First-principles data

Task: estimate the PET-OMAD-S (machine-learned potential) result for Zr3Pt2NiGe3 (P3m1) (+0.5% equibiaxial strain in (11-20)).
Answer: E(ε) − E(0) 0.671 meV atom⁻¹ and mean in-plane stress (negative in compression) 1.171 GPa

Q: What does r2SCAN+SOC give for SrO2 (I4/mmm) (+1% uniaxial strain along [100])?
A: The cell volume per atom is 14.0 A^3/atom.
As measured, unstrained SrO2 (I4/mmm) has a volume of 13.76 Å³/atom (diffraction).

Task: estimate the MS-B86bl result for Sc3RuCo2Ga3 (P-62m) (remark: doubtful).
Answer: net spin moment 0.12 Bohr magnetons per atom

Task: estimate the HSE06 hybrid DFT result for BaAg2IrF8 (P2/m) (+3% biaxial strain in the (100) plane).
Answer: largest atomic spin magnetic moment 0.808 Bohr magnetons